Simulation summary

Formula; Symmetry; System; Theory; Result; lab value
Ta2Cr2C3; R-3m; -; r²SCAN; "plasma frequency anisotropy ω_p,mid/ω_p,max along the principal axes 1; solar absorption efficiency of a flat surface 40 %; visible light transmittance of a film 10 nm thick 19 %; −ε_1/ε_2 at 633 nm 0.26; optical reflectance for 633 nm light 68 %; reflectance contrast between polarisations at 633 nm 2 points"; -
AsKO6Te; P312; -; r²SCAN; ε_∞ (r2SCAN) 2.94; -
GeMg2N4Si; I-42m; -; r²SCAN; "ρ 3.86 g/cm³; energy relative to competing phases 122 meV atom⁻¹; E_coh 4.82 eV per atom"; -
GeSc2Te4; C2/m; temperature: 300, carriers: electrons, doping: 19; AMSET, without screening, in r²SCAN with spin-orbit coupling; "n-type carrier mobility at 300 K computed with AMSET 75 cm² V⁻¹ s⁻¹; n-type Seebeck coefficient S (10¹⁹ cm⁻³, 300 K, AMSET) -278 uV/K; peak n-type thermoelectric power factor S²σ at 300 K from AMSET 16.0 μW/(cm K²)"; -
CrNb(P2O7)2; P1; -; r²SCAN+U; "ρ 3.07 g/cm³; energy relative to competing phases 9 meV atom⁻¹"; -
GaGe5NiSc2; Amm2; -; r²SCAN; incompressibility 94 GPa; -
C2NY6(10-1) slab; C2/m; -; r²SCAN+rVV10; surface energy σ 1.37 J/m2; -
Au4Fe; I4/m; -; r²SCAN; V/N 16.7 Å³/atom; -
Co3Cr4(PO4)6; P-1; -; r²SCAN+rVV10; computed band gap 1.69 eV; -
BaCu2Se4Sn; Ama2; -; r²SCAN+rVV10, calibrated; ¹¹⁹Sn Mössbauer isomer shift 1.80 mm/s; -
Cd3Hf2O7; Cmc2_1; -; r²SCAN; V/N 12.9 Å³/atom; -
hexagonal B2Mg; -; -; PBEsol; incompressibility 152 GPa; bulk modulus = 155 GPa (hexagonal B2Mg (AlB2 type), powder, 300 K, synchrotron x-ray diffraction in diamond anvil cell)